PdNa<sub>2</sub>ClBr<sub>3</sub> in Amm2, #38 by r²SCAN (remark: without LO-TO splitting) -> highest zone-center phonon frequency 303 cm⁻¹
AlCo in Pmmn, #59 by EAM (force field) (remark: doubtful: it relaxed to a cell whose proportions differ from the given one's by over 8%; without LO-TO splitting) -> highest zone-center phonon frequency 304 cm⁻¹
PdSr in R-3m, #166 by HSE06 (remark: without LO-TO splitting) -> highest zone-center phonon frequency 186 cm⁻¹
BeCaF<sub>4</sub> in I4<sub>1</sub>/a, #88, +5.4% shear strain between [110] and [001] by r²SCAN (remark: without LO-TO splitting) -> highest zone-center phonon frequency 794 cm⁻¹
Y<sub>4</sub>AsP<sub>2</sub>Se in P2/m, #10, +0.75% biaxial strain in the (001) plane by PBEsol (remark: without LO-TO splitting) -> highest zone-center phonon frequency 302 cm⁻¹
delta-SnAu, +3% uniaxial strain along [1-100], other dimensions held by HSE06 (remark: without LO-TO splitting) -> highest zone-center phonon frequency 150 cm⁻¹
Sr2AsBr in R-3m by PBEsol (remark: without LO-TO splitting) -> highest zone-center phonon frequency 158 cm⁻¹
Sn<sub>7</sub>GeAs<sub>8</sub>Se<sub>8</sub> in P2, #3, at 3 GPa by r²SCAN+D3(BJ) (remark: without LO-TO splitting) -> highest zone-center phonon frequency 296 cm⁻¹
rock-salt CdS by r²SCAN (remark: without LO-TO splitting) -> highest zone-center phonon frequency 139 cm⁻¹ [experiment: CdS (F-43m): highest zone-centre phonon = 246 cm⁻¹ (film, 4.1 nm, 100 K, in situ resonant Raman)]
GaB<sub>3</sub>P<sub>3</sub>Sb in Cm, #8 by PET-OMat-S (machine-learned potential) (remark: without LO-TO splitting) -> highest zone-center phonon frequency 720 cm⁻¹
ZnSr<sub>2</sub>Te<sub>2</sub>F<sub>2</sub> in P-4m2, #115 by HSE06 (remark: without LO-TO splitting) -> highest zone-center phonon frequency 275 cm⁻¹
ε-InNi by r²SCAN (remark: without LO-TO splitting) -> highest zone-center phonon frequency 244 cm⁻¹
V<sub>2</sub>TiC<sub>2</sub> in R-3m, #166 by PET-OMAD-S (machine-learned potential) (remark: without LO-TO splitting) -> highest zone-center phonon frequency 667 cm⁻¹
SnCaO<sub>3</sub> in Pnma, #62 by PBEsol (remark: without LO-TO splitting) -> highest zone-center phonon frequency 692 cm⁻¹
AuLiP<sub>2</sub> in C2/m, #12 by PBEsol (remark: without LO-TO splitting) -> highest zone-center phonon frequency 486 cm⁻¹
NbTa<sub>2</sub>B<sub>6</sub> in P6/mmm, #191 by PBEsol (remark: without LO-TO splitting) -> highest zone-center phonon frequency 838 cm⁻¹
K3AgCl4 in Cmmm by optB88-vdW (remark: without LO-TO splitting) -> highest zone-center phonon frequency 207 cm⁻¹
CaAgSeCl in R-3m, +3% biaxial strain in the (0001) plane, other dimensions held by r²SCAN+D3(BJ) (remark: without LO-TO splitting) -> highest zone-center phonon frequency 241 cm⁻¹
SrMg2PAs in I4mm by PET-OMAD-S (machine-learned potential) (remark: without LO-TO splitting) -> highest zone-center phonon frequency 332 cm⁻¹
hcp Cd in P6<sub>3</sub>/mmc, #194, at 3 GPa by r²SCAN (remark: without LO-TO splitting) -> highest zone-center phonon frequency 101 cm⁻¹
SrMgZnGa2 in I-4m2 by HISS (remark: without LO-TO splitting) -> highest zone-center phonon frequency 241 cm⁻¹
SnNiSc in F-43m, #216 by r²SCAN (remark: without LO-TO splitting) -> highest zone-center phonon frequency 228 cm⁻¹
Al<sub>2</sub>GaScN<sub>4</sub> in P4mm, #99 by r²SCAN (remark: without LO-TO splitting) -> highest zone-center phonon frequency 775 cm⁻¹
CaIn3 in Pm-3m by MACE-MPA-0 (machine-learned potential) (remark: without LO-TO splitting) -> highest zone-center phonon frequency 159 cm⁻¹
GaInO<sub>3</sub> in Pcca, #54, on the lattice of BiGaO3 by r²SCAN+D3(BJ)-ATM (remark: without LO-TO splitting) -> highest zone-center phonon frequency 669 cm⁻¹
ordered ZnS0.25Se0.25Te0.5 in Cm by HSE06 (remark: without LO-TO splitting) -> highest zone-center phonon frequency 293 cm⁻¹
Mo<sub>2</sub>ZrSiC<sub>4</sub> in P3m1, #156 by PET-OMat-S (machine-learned potential) (remark: without LO-TO splitting) -> highest zone-center phonon frequency 735 cm⁻¹
AlGaZnRu in F-43m, #216 by PBEsol (remark: without LO-TO splitting) -> highest zone-center phonon frequency 273 cm⁻¹
SnLa<sub>2</sub>MgO<sub>6</sub> in R-3, #148 by MACE-MPA-0 (machine-learned potential) (remark: without LO-TO splitting) -> highest zone-center phonon frequency 630 cm⁻¹ [experiment: SnLa2MgO6 (P21/c): highest zone-centre phonon = 668.6 cm⁻¹ (powder, Raman)]
FeW<sub>3</sub> in Cmmm, #65 by PBEsol (remark: without LO-TO splitting) -> highest zone-center phonon frequency 271 cm⁻¹
Cu<sub>4</sub>Pd in I4/m, #87 by HSE06 (remark: without LO-TO splitting) -> highest zone-center phonon frequency 211 cm⁻¹
ZrSrGe<sub>2</sub>O<sub>7</sub> in C2, #5 by r²SCAN (remark: without LO-TO splitting) -> highest zone-center phonon frequency 870 cm⁻¹